With DFT-PBEsol, we obtain for Pd2Pt2CoNi (space group P4mm) (1 + 1 superlattice) a magnetic moment of 0.70 μB/atom.
Calculations on trigonal Mn2Co2SiGe (space group P-3m1) (2/2 SL) with DFT (LDA) yield a bulk modulus of 231 GPa.
Calculations on cubic perovskite CaNbO3 with DFT-r2SCAN yield a volume of 12.8 Å³/atom.
With DFT-HSE06, we obtain for cristobalite-type GeO2 (space group P4_12_12) an electron effective mass of 0.45 m_e.
Calculations on tetragonal Pd-Co-Ni compound Pd4CoNi (space group P4/nmm) with DFT-HSE06 yield a theoretical band gap of 0.00 eV.
With DFT-PBEsol, we obtain for orthorhombic Cu-Al compound Cu2Al (space group Pnma) a lattice constant a of 5.139 Å, a lattice constant b of 3.733 Å, a lattice constant c of 7.699 Å, a density of 6.928 g/cm³, a mean distance to the nearest neighbour of 2.541 Å and a mean distance from Al to its 12 nearest neighbours of 2.601 Å.
Calculations on tetragonal Zr-Ti-Al compound ZrTiAl6 (space group P4/nmm) (2/2 SL) with DFT (LDA) yield a density of states within about 0.4 eV of the Fermi level of 0.330 states/eV per atom, a shear modulus (Hill average) of 92.34 GPa, a Young's modulus (Hill average) of 218.1 GPa, a Poisson's ratio (Hill average) of 0.181, a longitudinal speed of sound in a polycrystal of 7.723 km/s and a transverse speed of sound in a polycrystal of 4.821 km/s.
Calculations on tetragonal AgInS2 with DFT-r2SCAN yield a formation energy of -0.58 eV/atom.
With TASK, we obtain for tetragonal rubidium copper gold carbide (Rb2CuAuC4) (space group P4/mmm) (1/1 SL) an onset of strong absorption (10 per μm) of 2.898 eV, a reflectance at 589 nm of 11.71 %, a refractive index at 589 nm of 2.040, an extinction coefficient at 589 nm of 0.000, a refractive index at 193 nm of 1.323 and an extinction coefficient at 193 nm of 0.438.
With HISS, we obtain for cubic iron cobalt ruthenium germanide (FeCoRuGe) (space group F-43m) (1/1 SL) a magnetic moment of 1.25 μB/atom. Measurements on FeCoRuGe (F-43m) find a saturation moment per atom of 1.25 μB (5 K, isothermal magnetisation).
Calculations on monoclinic Cs2CAs2 (space group C2/m) with DFT (LDA) (remark: doubtful: it includes the strain energy of another functional's geometry) yield a formation energy of 0.09 eV/atom.
Calculations on ZrTiPt2Si4 (space group C2/m) (2 + 2 superlattice) with r²SCAN+SOC yield a theoretical band gap of 0.00 eV.
With v2-sregTM, we obtain for trigonal Ca2Ni3CuSiGe (space group P3m1) (2/2 SL) a density of states within about 0.4 eV of the Fermi level of 0.519 states/eV per atom.
With DFT (LDA), we obtain for monoclinic Ag-Ru-Rh-Co compound AgRuRh2Co2 (space group Pm) (2/2 SL) a magnetic moment of 0.55 μB/atom.
With rMS-RPBEl, we obtain for orthorhombic strontium lithium copper phosphide (Sr2LiCuP2) (space group Pmm2) (2/2 SL) a volume of 22.2 Å³/atom.
Calculations on NaSmTe2 (space group R-3m) with r²SCAN+SOC yield a magnetic moment of 1.29 μB/atom.
With DFT-PBEsol, we obtain for tetragonal Mn2Fe4SiGe (space group P4/mmm) (2/2 SL) a volume of 11.2 Å³/atom.
Calculations on orthorhombic Pd-Au compound Pd4Au (space group Immm) with MACE-MPA-0 (machine-learned potential) yield an elastic Debye temperature of 246.4 K.
With DFT-HSE06, we obtain for scheelite-type BaMoO4 (space group I4_1/a) a volume of 16.8 Å³/atom. In the lab, it shows a volume of 16.67 Å³/atom (298 K, diffraction).
With MS-B86bl, we obtain for cubic Nb-Ir-Ni compound NbIrNi4 (space group F-43m) a density of states within about 0.4 eV of the Fermi level of 1.038 states/eV per atom.
With DFT-r2SCAN, we obtain for hexagonal Hf3Zr3MnInBi (space group P-6) (1/1 SL) a formation energy of -0.17 eV/atom.
Calculations on B2 CoGa (space group Pm-3m) with DFT-PBEsol yield a volume of 11.5 Å³/atom. In the lab, it shows a volume of 11.92 Å³/atom (diffraction).
With PBEsol+DMFT, we obtain for hexagonal Zn-Pd compound ZnPd3 (space group P6_3/mmc) a largest lasting moment of a d shell in the paramagnet of 0.034 μB, a largest instantaneous moment of a d shell of 0.557 μB and a mass enhancement of the quasiparticles of 1.060.
With r²SCAN-L, we obtain for tetragonal Mo-Pd compound MoPd3 (space group I4/mmm) a density of states within about 0.4 eV of the Fermi level of 0.784 states/eV per atom.